Mo2Si2O7 (P21/c, No. 14) | r2SCAN+U, quasi-harmonic to first order | αV/3 (300 K, r2SCAN+U) 2.3 ppm/°C | linear expansion coefficient α averaged over 300–1000 K using r2SCAN with a Hubbard U correction 3.5 ppm/°C | mode-averaged Gruneisen parameter ⟨γ⟩ at T = 300 K calculated with r²SCAN+U 0.48 | r2SCAN+U thermal pressure coefficient at 300 K 1.12 MPa/K
BaSbO3 (I4/m, No. 87) | r2SCAN | formation energy from the elements -2.20 eV/atom
Zn2TeS (Cm, No. 8) | r2SCAN | theoretical density 5.08 g/cm3 | energy relative to competing phases 50 meV per atom | E_coh 2.77 eV/atom
MgHfO2 (R3m, No. 160) | HSE06 (remark: or more) | largest principal hole effective mass (HSE06) 50 m_0 | minimum vertical separation between the two highest valence bands near the VBM (HSE06) 3.00 eV
CaAu2O4 (I41/a, No. 88), start: r²SCAN | G₀W₀@r2SCAN | minimum direct band gap Eg (G0W0 on r2SCAN) 3.51 eV | lowest direct bandgap relative to the fundamental bandgap (one-shot GW from r2SCAN) 0.03 eV
PON (phosphorus oxynitride) (I-43m, No. 217) | r2SCAN | formation energy from the elements -1.27 eV/atom [measured: PON (alloy, I-42d): formation enthalpy = -371.7 kJ/mol (298 K, high-temperature solution calorimetry in sodium molybdate melt)]
Pt2Ga3Ge (Pnma, No. 62) | r2SCAN | theoretical density 10.55 g/cm3 | energy relative to competing phases 3 meV per atom | E_coh 4.50 eV/atom | total DOS at the Fermi energy 0.37 per eV per atom
AlTiBO5 (P-1, No. 2) | r2SCAN+U | net spin moment 0.00 μB/atom
NaCaTmS3 (C2/m, No. 12) | HSE06 (remark: 4f levels left out) | calculated direct gap Eg^dir 3.82 eV | calculated Eg (with SOC) 3.23 eV
KSbS2 (C2/c, No. 15), temperature: 600, bands: hse06, doping: 21 | Boltzmann transport at a constant relaxation time (r2SCAN's bands fitted to HSE06's, with spin-orbit coupling) | Seebeck coefficient at 600 K and an electron concentration of 10²¹ cm⁻³ in the constant relaxation time approximation -118 μV/K | inertial (conductivity) effective mass at 10²¹ electrons/cm³ and 600 K 0.72 m_0 | Nv*K* at 600 K for an electron density of 10²¹ cm⁻³ 5.4 | (S²σ)_max for electron doping (CRTA, τ = 10 fs, T = 600 K) 54.8 μW/(cm K²) | doping-optimised n-type power factor along the most favourable axis at 600 K for a 10 fs scattering time 82.7 μW/(cm K²) | best-to-worst-axis S²σ ratio at 600 K, at the electron concentration that maximises the best-axis S²σ 44.8
Pt2GeP2S (Pm, No. 6) | HSE06 | formation energy from the elements -0.72 eV/atom
AgZnPSe4(101) slab (I-4, No. 82) | r2SCAN+rVV10 (remark: may be polar) | surface energy γ 0.38 J/m2